Computed values

## SnSi3 in Pmmn, on the lattice of GeSi3
PET-OMAD-S (machine-learned potential) results
remark: without LO-TO splitting
highest-frequency Γ mode without LO–TO splitting: 557 cm⁻¹

## Ga2Zn2TbSr in P-3m1
PET-OMat-S (machine-learned potential) results
remark: without LO-TO splitting
highest-frequency Γ mode without LO–TO splitting: 189 cm⁻¹

## Li6PO5Cl in F-43m
GGA-PBEsol results
remark: without LO-TO splitting
highest-frequency Γ mode without LO–TO splitting: 1011 cm⁻¹

## orthorhombic germanium selenide, under uniaxial strain of +1% in the [010] direction, other dimensions fixed
r2SCAN+rVV10 results
remark: without LO-TO splitting
highest-frequency Γ mode without LO–TO splitting: 235 cm⁻¹
measured: unstrained GeSe (gamma, hexagonal layered, P63mc): highest zone-centre phonon 269 cm⁻¹ (Raman spectroscopy)

## ordered In0.6Ga0.4P0.8Sb0.2 in R3m, (0001) plane strained biaxially by +0.8%
PET-OMAD-S (machine-learned potential) results
remark: without LO-TO splitting
highest-frequency Γ mode without LO–TO splitting: 346 cm⁻¹

## BeCd2MgSe4 in Pm
GGA-PBEsol results
remark: without LO-TO splitting
highest-frequency Γ mode without LO–TO splitting: 469 cm⁻¹

## Rb4AuHCl2 in P2/m, on the lattice of Cs4AuHCl2
GGA-PBEsol results
remark: without LO-TO splitting
highest-frequency Γ mode without LO–TO splitting: 330 cm⁻¹

## Al10TiW in P312
HSE results
remark: without LO-TO splitting
highest-frequency Γ mode without LO–TO splitting: 391 cm⁻¹

## Ba2Sr2As2O in I4/mmm
GGA-PBEsol results
remark: without LO-TO splitting
highest-frequency Γ mode without LO–TO splitting: 317 cm⁻¹

## CdPbSn2Te4 in P2/m, on the lattice of MgPbSn2Te4
GGA-PBEsol results
remark: without LO-TO splitting
highest-frequency Γ mode without LO–TO splitting: 119 cm⁻¹

## FeB-type HfSi in Pnma
r²SCAN results
remark: without LO-TO splitting
highest-frequency Γ mode without LO–TO splitting: 409 cm⁻¹

## hexagonal zinc sulfide, shear strain of +0.75% between the [0001] and [1-100] directions
r²SCAN results
remark: without LO-TO splitting
highest-frequency Γ mode without LO–TO splitting: 339 cm⁻¹
measured: unstrained ZnS (F-43m): highest zone-centre phonon 277.5 cm⁻¹ (16 K, Raman scattering)